Computed values

With PET-OMAD-S+D3(BJ) (machine-learned potential), we obtain for Hg2Cd2Se3Te in Pm (-0.75% biaxial strain in the (100) plane) a mean atomic volume of 28.7 Å³/atom.
With HSE06, we obtain for Cd₂Ga₂O₅ in #160 a mean atomic volume of 12.5 Å³/atom.
Calculations on NbPt₃ in #221 with optPBE-vdW yield a mean atomic volume of 16.2 Å³/atom. In the lab, NbPt3 (P21/m) shows a volume of 15.35 Å³/atom (diffraction).
With r2SCAN+rVV10, we obtain for Bi2Sb2STe5 in R3m a mean atomic volume of 32.2 Å³/atom.
With PBEsol, we obtain for CaReF₆ in #148 (under biaxial strain of -1% in the (11-20) plane) a mean atomic volume of 17.7 Å³/atom.
With HISS+SOC, we obtain for Cs₂Li₄BrCl₅ in #121 a mean atomic volume of 25.9 Å³/atom.
Calculations on CuInSSe in #24 with HSE06 yield a mean atomic volume of 23.1 Å³/atom.
Calculations on LiCuSc₂S₄ in #121 with optB88-vdW yield a mean atomic volume of 21.9 Å³/atom.
With r2SCAN+D4, we obtain for CaAl₂B₂O₇ in #155 (at 4 gigapascals) a mean atomic volume of 12.6 Å³/atom.
With SevenNet-l3i5 (machine-learned potential), we obtain for Ba₂CaSe₃ in #164 a mean atomic volume of 33.6 Å³/atom.
Calculations on Cs2InGaSe4 in C2 with r2SCAN yield a mean atomic volume of 36.8 Å³/atom.
With HSE06+D3, we obtain for 4H-SnS2 in P63mc a mean atomic volume of 23.4 Å³/atom.
With PBEsol, we obtain for La₂Ru₂Zn in #71 a mean atomic volume of 20.7 Å³/atom.
Calculations on In₅NAs₃Sb in #160 (at 1 gigapascals) with r2SCAN yield a mean atomic volume of 26.5 Å³/atom.
Calculations on ordered K₀.₅Cs₀.₅MgP in #99 with PET-OMat-S (machine-learned potential) yield a mean atomic volume of 28.1 Å³/atom.
Calculations on LuZrGe in P4/nmm with HSE06 yield a mean atomic volume of 22.4 Å³/atom.
Calculations on IrRhIn₂ in #123 with r2SCAN+SOC yield a mean atomic volume of 16.6 Å³/atom.
With r2SCAN-L, we obtain for Ti3VC4 in Pm-3m a mean atomic volume of 9.8 Å³/atom.
Calculations on GeSi5C2 in Amm2 (at 3 GPa) with TPSS yield a mean atomic volume of 14.9 Å³/atom.
With r2SCAN, we obtain for SrScInO4 in Cmc21 a mean atomic volume of 13.0 Å³/atom.
With OFR2, we obtain for InGaAl₂N₃As in #6 a mean atomic volume of 14.3 Å³/atom.
Calculations on IrSF in #156 (at 6 gigapascals) with PBEsol+D3(BJ)-ATM+SOC yield a mean atomic volume of 13.5 Å³/atom.
Calculations on VWB2 in Amm2 (at 10 GPa) with r2SCAN+rVV10 yield a mean atomic volume of 9.3 Å³/atom.
With r2SCAN, we obtain for CaHN in Pnma a mean atomic volume of 11.3 Å³/atom.
With SevenNet-0 (machine-learned potential), we obtain for ordered PbGe₁.₅Si₁.₅ in #38 (remark: doubtful: it relaxed to a cell whose proportions differ from the given one's by over 8%) a mean atomic volume of 27.1 Å³/atom.
With optB88-vdW, we obtain for TaCu₂ in #139 a mean atomic volume of 14.1 Å³/atom.
Calculations on NaAgCdS₂ in #156 with r2SCAN yield a mean atomic volume of 21.8 Å³/atom.
With r2SCAN+SOC, we obtain for Ba2CuSi in R3m a mean atomic volume of 37.1 Å³/atom.
With LDA, we obtain for alpha-yttrium dicarbide a mean atomic volume of 13.2 Å³/atom. Experiment gives YC2 (I4/mmm) a volume of 13.95 Å³/atom (diffraction).
Calculations on Cs2VOF5 in I4mm with r2SCAN+D3(BJ)-ATM yield a mean atomic volume of 19.8 Å³/atom.
Calculations on ordered Hg₀.₈Cd₀.₂S₀.₂Se₀.₈ in #44 with vdW-DF2 yield a mean atomic volume of 32.8 Å³/atom.
With PBEsol, we obtain for Sc₂Ga₂AlAs₅ in #119 a mean atomic volume of 24.7 Å³/atom.